Calculations on orthorhombic Cu3ZnBeO5 [Pmna] with r2SCAN+U yield a maximum atomic magnetic moment μ_max of 0.65 μ_B, a Js of 0.00 T and an energetic preference for ferromagnetism over the lowest-lying alternative ordering of -19 meV per magnetic atom.

Calculations on cubic VFe2Ir [F-43m] with r²SCAN yield a maximum atomic magnetic moment μ_max of 3.12 μ_B, a Js of 1.20 T, a magnitude of the spin polarisation P at the Fermi energy of 16 % and an energetic preference for ferromagnetism over the lowest-lying alternative ordering of 120 meV per magnetic atom.

Calculations on cubic Li3Mg2Mo3O8 [I2_13] with r2SCAN+U yield a maximum atomic magnetic moment μ_max of 1.63 μ_B, a Js of 0.00 T and an energetic preference for ferromagnetism over the lowest-lying alternative ordering of -202 meV per magnetic atom.

With r²SCAN, we obtain for monoclinic SrLa2CuO5 [C2/m] a maximum atomic magnetic moment μ_max of 0.45 μ_B, a Js of 0.00 T and an energetic preference for ferromagnetism over the lowest-lying alternative ordering of -69 meV per magnetic atom.

Calculations on monoclinic Mn3SiSe5 [P2_1/c] with r2SCAN+rVV10 yield a maximum atomic magnetic moment μ_max of 4.29 μ_B, a Js of 0.00 T and an energetic preference for ferromagnetism over the lowest-lying alternative ordering of -92 meV per magnetic atom.

Calculations on rhombohedral Mn3NiSi4 [R3] with r²SCAN yield a maximum atomic magnetic moment μ_max of 1.85 μ_B, a Js of 0.66 T, a magnitude of the spin polarisation P at the Fermi energy of 73 % and an energetic preference for ferromagnetism over the lowest-lying alternative ordering of 11 meV per magnetic atom.

Calculations on triclinic TiNb2O5 [P-1] with r2SCAN+U (remark: the magnetic order is undecided) yield a maximum atomic magnetic moment μ_max of 0.59 μ_B, a Js of 0.06 T and an energetic preference for ferromagnetism over the lowest-lying alternative ordering of 0.0 meV per magnetic atom.

With r²SCAN, we obtain for Ba2CrMn2P2O2 [I4/mmm] a maximum atomic magnetic moment μ_max of 3.74 μ_B, a Js of 0.00 T and an energetic preference for ferromagnetism over the lowest-lying alternative ordering of -440 meV per magnetic atom.

Calculations on YCoHfN3 [C2/m] with r2SCANh yield a maximum atomic magnetic moment μ_max of 0.83 μ_B and a Js of 0.00 T.

With r²SCAN, we obtain for NaLiCuOF2 [P1] (remark: the magnetic order is undecided) a maximum atomic magnetic moment μ_max of 0.67 μ_B, a Js of 0.19 T, a magnitude of the spin polarisation P at the Fermi energy of 4 % and an energetic preference for ferromagnetism over the lowest-lying alternative ordering of 0.0 meV per magnetic atom.

Calculations on cubic FeBe2 [Fd-3m] with r²SCAN yield a maximum atomic magnetic moment μ_max of 2.44 μ_B, a Js of 0.98 T, a magnitude of the spin polarisation P at the Fermi energy of 36 % and an energetic preference for ferromagnetism over the lowest-lying alternative ordering of 109 meV per magnetic atom. Experimentally, FeBe2 (P63/mmc) has a net moment of 0.647 μB/atom (at 5 K, by magnetisation measurements).

Calculations on tetragonal Li2FeCrO4 [I-4m2] with r2SCAN+U yield a maximum atomic magnetic moment μ_max of 3.94 μ_B, a Js of 0.00 T and an energetic preference for ferromagnetism over the lowest-lying alternative ordering of -129 meV per magnetic atom.